Simulation summary

Calculations on ilmenite-type LiNbO3 (R-3) with hybrid DFT (HSE06) yield a calculated minimum vertical gap between the valence and conduction bands of 5.48 eV. Measurements on LiNbO3 (R3c) find a smallest direct gap of 4.12 eV (optical absorption).

With DFT-PBE, we obtain for Ga₆Ni₇Nb₆ (P-4m2, no. 115) an atomic volume of 15 Å3/atom.

With r²SCANh, we obtain for Cr₂CdTe₄ (Fd-3m, no. 227) a calculated bandgap energy of 0.6 eV.

With r²SCAN+rVV10, we obtain for MgLa₂Sb₄ (P-4m2, no. 115) an enthalpy of formation of -1.0 eV/atom.

With DFT (r2SCAN), we obtain for V₂K₄O₇ (C2/m, no. 12) a magnetic moment per atom of 0.0 μB/atom.

Calculations on In₂SiBr₆ (Fm-3m, no. 225) with optB86b-vdW yield a crystal density of 4.78 g cm⁻³ and an E_hull (compound itself excluded from the hull) of 70 meV per atom.

Calculations on V₂NbFeO₈ (P2/m, no. 10) (double counting: following, kelvin: 600) with PBEsol+DMFT at 600 K, paramagnetic yield an Eg (DMFT, paramagnetic) of 0.3 eV, a largest PM-state long-lived site magnetic moment along one axis calculated with DMFT of 4.6 μ_B and a largest instantaneous local magnetic moment along one axis from DMFT of 4.66 μ_B.

With DFT-PBE, we obtain for Sn₂PtBaAs (I4mm, no. 107) a magnetic moment per atom of 0.0 μB/atom.

Calculations on WTiC₂ (P6₃/mmc, no. 194) (compare: mixture) with DFT-PBE yield a DFT-PBE atomic volume of 10.19 Å3/atom and a GGA-PBE formation energy E_form of -0.513 eV/atom.

Calculations on ordered Cs₀.₇₅Rb₀.₂₅Te (Pm, no. 6) with r²SCAN+rVV10 yield an enthalpy of formation of -1.1 eV/atom.

Calculations on KPbO(BO3) (Pnma) with DFT (r2SCAN) yield a crystal density of 5.38 g cm⁻³, an E_hull (compound itself excluded from the hull) of 20 meV per atom and an atomization energy per atom of 4.84 eV/atom.

With r²SCAN+rVV10, we obtain for Li3VS4 (I-42m) a shear elastic modulus of 12 GPa and an E-modulus of 31 GPa.

With DFT-PBE, we obtain for PdRhMgLi (F-43m, no. 216) an enthalpy of formation of -0.4 eV/atom.

Calculations on NiKF₄ (Cmcm, no. 63) (transition: Néel) with r²SCAN+U fit to orders, mean field yield a mean-field Néel temperature T_N from energy mapping of 276 K.

With hybrid DFT (HSE06), we obtain for PdBaF₄ (Cmc2₁, no. 36) a calculated bandgap energy of 3.9 eV.

Calculations on ZrAu3 (Pmmn) with DFT (r2SCAN) yield an enthalpy of formation of -0.5 eV/atom.

With r²SCAN+U fit to orders, mean field, we obtain for RbMnF4 (Pbam) (transition: Curie) a mean-field Curie temperature from energy mapping of 129 K.

Calculations on SrBa₂Sb₂ (Pnma, no. 62) with r²SCAN+rVV10 yield a magnetic moment per atom of 0.0 μB/atom.

With the free ion's multiplets, we obtain for Ac₃EuO₄S₂ (P3m1, no. 156) a 300 K effective moment of the f-block ion in the free-ion limit of 3.1 μ_B.

Calculations on In₄NaBr₅ (Immm, no. 71) (gap: HSE06, wavelength: 589, thickness: 500) with r²SCAN+rVV10 with independent particles and HSE06's gap, where absorption reaches 1 per μm (remark: by direct transitions alone, 0.71 eV above the indirect gap) yield a photon energy at which the absorption coefficient reaches 1 μm⁻¹ of 1.77 eV.

Calculations on VNiF₆ (R-3, no. 148) with r²SCAN+rVV10 yield a lowest energy among non-FM spin configurations, referenced to FM of -20.3 meV per magnetic atom.

Calculations on ordered RbI₀.₅Br₀.₅ (R-3m, no. 166) with r²SCAN+rVV10 yield a magnetic moment per atom of 0.0 μB/atom.

Calculations on MgLiBO₃ (C2/c, no. 15) with PBE0 yield a calculated minimum vertical gap between the valence and conduction bands of 7.47 eV and a crystal density of 2.64 g cm⁻³.

Calculations on GaSeBr (Pnma) with r²SCAN+rVV10 yield an atomic volume of 27 Å3/atom.

Calculations on KSH (P21/m) with r²SCAN+rVV10 yield a crystal density of 1.78 g cm⁻³, an E_hull (compound itself excluded from the hull) of -173 meV per atom and an atomization energy per atom of 3.03 eV/atom. In the lab, KSH (hexagonal, R-3m) shows a density of 1.69 g/cm³ (298 K).

Calculations on 1T-ZrSe₂ with diffusion Monte Carlo on cohesion (with LDA's fixed nodes, against r²SCAN) yield a cohesive energy correction ΔE_coh from diffusion quantum Monte Carlo of 0.12 eV/atom.

Calculations on Li2Ba2YN3 (P3m1) with rev-vdW-DF2 yield a magnetic moment per atom of 0.0 μB/atom.

With DFT-PBE, we obtain for NiB₃P₅ (Pmma, no. 51) an enthalpy of formation of -0.4 eV/atom.

With DFT (r2SCAN), we obtain for AgCsCl₂ (P2/m, no. 10) an enthalpy of formation of -1.4 eV/atom.

With DFT-PBE, we obtain for PtAs₂ (Pa-3, no. 205) an atomic volume of 19 Å3/atom. Experimentally, PtAs2 (Pa-3) has a volume of 17.70 Å³/atom (diffraction).

Calculations on KTcO₅P (C2/c, no. 15) with hybrid DFT (HSE06) yield a maximum local magnetic moment of 1.45 μ_B and a saturation magnetization of 0.00 T.

With DFT (r2SCAN), we obtain for NpRh2GaSi (P4/nmm) a maximum local magnetic moment of 3.63 μ_B, a saturation magnetization of 0.00 T, an absolute spin polarisation at the Fermi level of 0.0 % and a lowest energy among non-FM spin configurations, referenced to FM of -18 meV per magnetic atom.